Computed values

layered LiNbO2, (10-10) biaxial strain, ε = -1% by DFT-PBEsol -> V/N 9.3 Å³ per atom [experiment: unstrained LiNbO2 (P63/mmc): volume 9.66 Å³/atom (diffraction)]